First-principles data

Formula  Space group  Case  Method  Result  expt.
orthorhombic CdP2  Pna21  -1.5% axial strain in the [010] direction  r2SCAN+D3(BJ)  volume 22.9 Å³/atom  unstrained CdP2 (Pna21): volume = 23.07 Å³/atom (diffraction)
Fr2MoAgCl6  Fm-3m  -  HSE  volume 29.3 Å³/atom  -
tetragonal Hg4SnSe5  I4/mmm  -  WC+SOC  density of states within about 0.2 eV of the Fermi level 0.339 states/eV per atom  -
hexagonal LiSr2AgAs2  P-6m2  -  r2SCAN+D4  mean electron mass 0.07 m_e  -